compound, symmetry, case, experimental value, theory, remark, result
Bi₂SeTe₂, -, "two-dimensional structure, uniaxially strained in-plane by +2%, normal to a shortest lattice vector, remaining dimensions unchanged", -, HSE06@PBE, -, calculated energy gap 1.39 eV
MgCaS₂, R-3m, -, -, MACE-MPA-0 (machine-learned potential), -, lowest zone-centre optic mode frequency (negative when imaginary) 162.2 cm^-1
VFe₂As₃, Pm, -, -, DFT-PBE, -, maximum local spin moment 1.700 Bohr magnetons
Cu₄Ni₂Co, Imm2, -, -, MACE-MPA-0 (machine-learned potential), -, B0 154 GPa
Sn₂Cu₂CeLa, P-6m2, -, -, PET-OMat-S (machine-learned potential), -, formation energy per atom -0.54 eV per atom
hexagonal perovskite cesium magnesium trichloride, -, under biaxial strain of -4.5% in the (0001) plane, -, DFT-PBE, -, V/N 27.6 A^3/atom
face-centered cubic iridium, -, -, bulk modulus = 355 GPa, GFN1-xTB (tight binding), -, B0 211 GPa
ordered W₀.₅Mo₀.₅Se₂, P-6m2, -, -, PBE+D3(BJ), -, V/N 19.8 A^3/atom
Sc3TlC, Pm-3m, -, -, SCAN, -, calculated energy gap 0.00 eV
ordered Hf₀.₅Zr₀.₅N, P4/mmm, "ε_biax = +3% in the (001) plane, all other strains zero", -, DFT-PBEsol, -, DOS within ~0.2 eV of EF 0.321 states/eV per atom; Fermi-surface average of vF 9.971 10⁵ m/s; strain energy 42.97 meV atom⁻¹; average of the two in-plane principal stresses (tension taken as positive) 17.93 GPa
Hg₂Cd₂S₃Se, P3m1, -, -, Stillinger-Weber (force field), -, C44 26.59 GPa; VRH Poisson's ratio 0.293; longitudinal acoustic velocity (polycrystalline average) 3.959 km s⁻¹; vt (polycrystal) 2.142 km s⁻¹; Debye temperature ΘD from the average sound velocity 241.2 K
GaInAsSb, Pmm2, -, -, DFT-PBEsol, -, lowest zone-centre optic mode frequency (negative when imaginary) 45.64 cm^-1
GeSiN2O, Cc, +1% biaxial strain in the (001) plane, -, DFT-PBEsol, -, V/N 13.1 A^3/atom
ordered Cd₀.₅Zn₀.₅Se, P6₃mc, under biaxial strain of +3% in the (0001) plane, -, Stillinger-Weber (force field), -, strain energy 17.60 meV atom⁻¹; average of the two in-plane principal stresses (tension taken as positive) 3.632 GPa
HfSnSi2O8, I-4m2, -, -, MACE-MPA-0 (machine-learned potential), -, V/N 11.0 A^3/atom
Ga₂NAs, P3m1, under biaxial strain of -2.4% in the (0001) plane, -, DFT (r2SCAN), -, length of lattice vector a 3.514 Å; c-axis lattice parameter 12.05 Å; crystallographic density Dx 5.886 g cm⁻³; average nearest-neighbor distance 2.105 Å; minimum distance from As to its nearest neighbors 2.308 Å; longest As–neighbour distance in the first coordination sphere 2.463 Å
ordered Hf₀.₃₇₅Ti₀.₆₂₅N, Pmmm, -, -, DFT-PBE, -, V/N 10.5 A^3/atom
ordered Ta₁.₅Nb₀.₅O₅, Pm, under biaxial strain of +1.5% in the (100) plane, -, DFT-PBEsol, -, V/N 14.1 A^3/atom
CuW, R-3m, under biaxial strain of -1.5% in the (0001) plane, -, SevenNet-0 (machine-learned potential), -, V/N 14.4 A^3/atom
MoWGe₂Si₂, Cmmm, -, -, LAK, -, V/N 14.5 A^3/atom
CsNaLi2Cl6, P4/mmm, at 4.5 GPa, -, DFT-PBEsol, -, DOS within ~0.2 eV of EF 1.250 states/eV per atom
NiPSe₃ (nickel phosphorus triselenide), R3, under biaxial strain of -0.75% in the (0001) plane, -, r2SCAN+rVV10, -, mh* (harmonic average over directions) 1.125 m_e; maximum local spin moment 1.281 Bohr magnetons; strain energy 1.303 meV atom⁻¹; average of the two in-plane principal stresses (tension taken as positive) -1.246 GPa
TiCe₃O₈, C2/m, -, -, DFT-PBEsol, -, mean bond length between the Ti site and its 8 nearest neighbours 2.160 Å
post-perovskite calcium iridate, -, under biaxial strain of +1.6% in the (001) plane, -, PW91, -, DOS within ~0.2 eV of EF 0.607 states/eV per atom; spin polarisation in the vicinity of the Fermi level -7.47 %; maximum local spin moment 0.286 Bohr magnetons
ScInN2, R-3m, -, -, DFT-PBE, -, lowest zone-centre optic mode frequency (negative when imaginary) 123.2 cm^-1
Cu₅AuBr₆, P3m1, -, -, GFN1-xTB (tight binding), -, C13 39.81 GPa; C33 77.35 GPa; C44 8.37 GPa
VTaCN, Pmm2, -, -, DFT-PBEsol, doubtful: it includes the strain energy of another functional's geometry, formation energy per atom -0.87 eV per atom
B20 iron monosilicide, -, -, "shear modulus = 116.5 GPa (ultrasonic interferometry with synchrotron X-rays), Young's modulus = 312 GPa (polycrystal, 273 K, flexural resonance), C11 = 316.7 GPa (single crystal, 300 K), C12 = 113 GPa (single crystal, 300 K), C44 = 125.2 GPa (single crystal, 300 K)", DFT (r2SCAN), -, G_Hill 167.5 GPa; E_VRH 409.3 GPa; C11 447.2 GPa; C12 143.9 GPa; C44 179.0 GPa
GaInPAs, P3m1, under biaxial strain of +2.4% in the (0001) plane, -, DFT-PBEsol, -, ε⊥ (normal to the (0001) plane) -1.102 %
LiPtSi, F-43m, under biaxial strain of +3% in the (001) plane, -, DFT (LDA), without LO-TO splitting, highest-frequency Γ mode without LO–TO splitting 458 cm^-1
ordered Ge₀.₃Si₀.₇, Imm2, under biaxial strain of +0.8% in the (001) plane, -, DFT-PBEsol, -, length of lattice vector a 3.920 Å; b-axis length 3.922 Å; c-axis lattice parameter 27.28 Å; crystallographic density Dx 3.282 g cm⁻³; average nearest-neighbor distance 2.378 Å; minimum distance from Si to its nearest neighbors 2.366 Å
NbV₂IrO₈, C2/m, -, -, vdW-DF-C09, -, V/N 10.4 A^3/atom